First-principles data

## Ta3WNi2N (Fd-3m), (211) surface, no spin
r2SCAN results
specific surface energy: 3.1 J/m²

## β″-MgAl3
r2SCAN results
bulk modulus K: 75 GPa

## MgSi2O5 (Pbcn)
r2SCAN results
volume per atom: 11 Å^3/atom

## Nd4Si2PO8Cl (P2_1/m)
r2SCAN results
D_calc: 5.58 g/cm3
energy relative to competing phases: 37 meV/atom

## CsVF6 (R-3)
r2SCAN results
D_calc: 3.63 g/cm3
energy relative to competing phases: -154 meV/atom

## TlAuS2 (P4/mbm)
HSE06 results
volume per atom: 26 Å^3/atom

## Y2HfMo2Ge4 (P21/c)
r2SCAN results
average formation energy E_f for a vacancy set: 2.24 eV

## FeO (I-4m2)
r²SCAN+U results
volume per atom: 12 Å^3/atom
experiment: FeO (R-3m): volume = 10.07 Å³/atom (8 K, diffraction)

## Sr2MgO2F2 (I4/mmm)
r2SCAN results
volume per atom: 15 Å^3/atom

## Hf2ZrO6 (Pbcn)
HSE06 results
magnetic moment per atom: 0.0 μ_B/atom

## CuAlP4 (P4_1)
r2SCAN results
bulk modulus K: 90 GPa

## Ta2ReAl3 (P6_3/mmc)
r2SCAN results
theoretical energy gap: 0.0 eV

## ordered In0.5Ga0.5Te (R3m)
r²SCAN+rVV10 results
modulus of rigidity (G): 15 GPa
Young's modulus E: 37 GPa

## Sn (I-43m)
r²SCAN+rVV10 results
magnetic moment per atom: 0.0 μ_B/atom

## W3CoB3 (Cmcm)
r2SCAN results
magnetic moment per atom: 0.0 μ_B/atom

## Sc3CO2 (C2/c)
r2SCAN results
γ (most stable face and termination): 1.34 J/m²
work function of the most stable termination of the lowest-energy surface: 1.76 eV